DFT results

DFT (r2SCAN) run on ZnBe(SeCN)4 (I-4) finished: magnetic moment = 0.00 μB/atom
PBEsol, harmonic run on AcC6 (P6/mmm) finished: lowest optical phonon at Γ (negative if imaginary) by PBEsol = 108 cm⁻¹, highest phonon at Γ without the LO shift by PBEsol = 1512 cm⁻¹, lowest phonon among the waves that double the cell (negative if imaginary) by PBEsol = 52 cm⁻¹, most imaginary phonon (negative, or 0 if there is none) by PBEsol = 0 cm⁻¹, top of the phonon spectrum by PBEsol = 1535 cm⁻¹, mean phonon frequency by PBEsol = 748 cm⁻¹
r²SCAN+rVV10 run on tungsten dioxydifluoride (Cc) finished: magnetic moment = 0.00 μB/atom
Boltzmann equation in r²SCAN+rVV10 run on RaI2 (Fm-3m), temperature: 300 finished: mean lattice thermal conductivity in r2SCAN with dispersion forces at 300 K = 1.27 W/(m K)
DFT (r2SCAN) run on AlB2-type VB2 (P6/mmm) finished: density = 5.18 g/cm³, energy above competing phases = -68 meV/atom, cohesive energy = 6.46 eV/atom, states at Fermi level = 0.39 per eV per atom [measured: density = 5.1 g/cm³ (hexagonal, X-ray), cohesive energy = 6.43 eV per atom (hexagonal, atomization energy from thermochemical data at 298 K)]
DFT (PBEsol) run on TlTaS2 (P63/mmc) finished: formation energy = -0.94 eV/atom
DFT (r2SCAN) run on LiPt2Zn (I4/mmm) finished: density = 14.07 g/cm³, energy above competing phases = 16 meV/atom, cohesive energy = 4.23 eV/atom, states at Fermi level = 0.27 per eV per atom
DFT (r2SCAN) run on BaMgPt2 (I4/mcm) finished: formation energy = -0.48 eV/atom
hybrid DFT (HSE06) run on tellurium(IV) oxide (P21) finished: calculated least direct gap = 4.82 eV [measured: TeO2 (alpha-TeO2 (paratellurite), P41212): smallest direct gap = 3.79 eV (powder, diffuse reflectance spectroscopy)]
hybrid DFT (HSE06) run on NbReO6 (I4mm) finished: calculated band gap = 1.45 eV
DFT (r2SCAN) run on Ca2MnH6 (Fm-3m) finished: formation energy = -0.52 eV/atom
DFT (r2SCAN) run on MgCd2 (Pnma), no spin finished: formation energy = -0.06 eV/atom
r²SCAN+rVV10 run on In2O2IBr (Pmm2) finished: calculated Kane energy of the transition across the least direct gap = 0.73 eV, calculated height of the onset of absorption above the band gap = 0.66 eV
r²SCAN+rVV10 run on Na2MgSnTe4 (I-42m) finished: density = 4.74 g/cm³, energy above competing phases = 12 meV/atom, cohesive energy = 2.96 eV/atom
r²SCAN+rVV10 run on NbGeSb (P4/nmm) finished: volume = 18.9 Å³/atom
DFT (r2SCAN) run on Zr6FeSb2 (P-62m) finished: volume = 21.5 Å³/atom
r²SCAN+rVV10 run on MgCdSn2P4 (I-4) finished: volume = 25.0 Å³/atom
DFT (PBE) run on Ca2BeWN4 (I-4) finished: density = 5.07 g/cm³, energy above competing phases = 20 meV/atom, cohesive energy = 5.53 eV/atom
full matrix elements in PBEsol, on HSE06's bands run on NaLi2H3 (Cmc21), carriers: holes finished: hole mobility from full matrix elements = 4 cm²/(V s)
DFT (r2SCAN) run on BaVO3F (Pnma) finished: density = 4.59 g/cm³, energy above competing phases = 38 meV/atom, cohesive energy = 5.82 eV/atom
DFT (r2SCAN) run on NaNi2S3 (P-3m1) finished: electronic permittivity = 13.47, lowest optical vibration at Γ = 56 cm⁻¹, highest vibration at Γ, with the longitudinal shift = 386 cm⁻¹
DFT (PBEsol) run on NaZr2Te3 (R3m) finished: volume = 25.5 Å³/atom
r²SCAN+U run on Na2ZnCoF6 (C2/m) finished: formation energy = -2.69 eV/atom
DFT (r2SCAN) run on Ac2IrHg (R3m) finished: density = 10.74 g/cm³, cohesive energy = 4.17 eV/atom, states at Fermi level = 0.74 per eV per atom